Calculations on Pu2C3-type C₃Y₂ (biaxially strained by +0.75% in the (001) plane) with r2SCAN yield a density of states within about 0.4 eV of the Fermi level of 0.334 states/eV per atom, an energy relative to the unstrained cell of 1.323 meV/atom and a mean in-plane stress, positive in tension of 2.079 GPa.

With HSE06@PBE, we obtain for Cs2TeI6 in Fm-3m a computed smallest direct gap of 2.251 eV.

With r2SCAN, we obtain for Mn3Al in I4/mmm (on the lattice of Mn3Ga) a density of states within about 0.2 eV of the Fermi level of 0.616 states/eV per atom, a mean Fermi velocity of 3.203 10⁵ m/s, a spin polarisation near the Fermi level of -60.16 % and a largest spin moment on one atom of 3.302 μB.

With HSE06@PBE, we obtain for tetragonal BiCa₂NbO₆ in I4/m, #87 a computed smallest direct gap of 3.319 eV.

With LDA, we obtain for CdMg4SeTe4 in R-3m (remark: doubtful) a density of states within about 0.2 eV of the Fermi level of 0.129 states/eV per atom.

Calculations on orthorhombic BaO₃Ti (biaxially strained by -0.75% in the (010) plane) with PBEsol (remark: doubtful) yield a hole mass (harmonic mean over directions) of 1.246 m_e.

With PBE+D3(BJ), we obtain for Si2N2O in Cmc21 a computed band gap of 4.95 eV.

Calculations on Na2VOF5 in P31 with PBE+U yield a lattice constant a of 5.457 Å and a lattice constant c of 14.02 Å.

With MEAM (force field), we obtain for CuCo7 in P4/mmm (-1.5% biaxial strain in the (001) plane, other dimensions held) an energy relative to the unstrained cell of 6.872 meV/atom and a mean in-plane stress, positive in tension of -6.791 GPa.

As measured, Au (Fm-3m) has a volume of 16.96 Å³/atom (diffraction). Calculations on 4H-Au in P63/mmc with MACE-MPA-0 (machine-learned potential) yield a volume of 18.1 Å³/atom.

With PBE, we obtain for rhombohedral O₃Y₂ in R3̄c, #167 (under biaxial strain of +1.5% in the (0001) plane, other dimensions fixed) an energy relative to the unstrained cell of 7.135 meV/atom and a mean in-plane stress, positive in tension of 5.279 GPa.

Calculations on wurtzite AlAs in P6₃mc, #186 (under biaxial strain of -3% in the (101̄0) plane, other dimensions fixed) with PBEsol yield a lowest optical phonon at the zone centre (negative if imaginary) of 54.93 cm⁻¹.

With LDA, we obtain for TiInO3 in R3c (remark: without LO-TO splitting) a top optical phonon of 690 cm-1.

With HSE06, we obtain for rhombohedral Ga₄InP₄Sb in R3m, #160 (+1% strain applied along the [0001] axis) a computed smallest direct gap of 0.380 eV.

Experimentally, KNO3 (R3m) has a volume of 15.04 Å³/atom (123 K, diffraction). Calculations on KNO3 in R32 with PET-MAD-S 1.6+D3(BJ) (machine-learned potential) yield a volume of 16.8 Å³/atom.

With MACE-MPA-0 (machine-learned potential), we obtain for trigonal GaInN₄Sc₂ in P3m1, #156 (ordering with P3m1 symmetry, 30% of pairs unlike) a volume of 14.2 Å³/atom.

With PET-OMAD-S (machine-learned potential), we obtain for rhombohedral Pb₃S₈Si in R3̄m, #166 a lowest optical phonon at the zone centre (negative if imaginary) of 37.18 cm⁻¹.

With r2SCAN, we obtain for monoclinic CdO₆Si₂Sn in C2/c, #15 a mean electron mass of 1.67 m_e.

Calculations on trigonal Ge₂SbScSe₅ in P3m1, #156 with LDA yield a computed smallest direct gap of 0.629 eV.

With Stillinger-Weber (force field), we obtain for trigonal CdSe₂Zn in P3m1, #156 (+1% strain applied along the [0001] axis) an energy relative to the unstrained cell of 0.623 meV/atom and a uniaxial stress, positive in tension of 0.810 GPa.

Calculations on monoclinic InLa₂O₆Sc in P2₁/c, #14 with LDA yield a computed band gap of 3.36 eV.

Calculations on orthorhombic AsIn₅P₄ in Imm2, #44 with PBE yield a volume of 27.0 Å³/atom.

With r2SCAN, we obtain for cubic CdO₃Ti in Pm3̄m, #221 (cell parameters taken from CdZrO₃) a mean distance to the nearest neighbour of 2.222 Å and a mean distance from the Ti site to its 6 nearest neighbours of 2.052 Å.

With PBE, we obtain for cubic Ru₂TaTi in Fm3̄m, #225 a lattice constant a of 6.256 Å, a density of 11.69 g/cm³, a mean distance to the nearest neighbour of 2.709 Å, a shortest distance from Ti to its first shell of neighbours of 2.709 Å and a longest distance from Ti to its first shell of neighbours of 2.709 Å.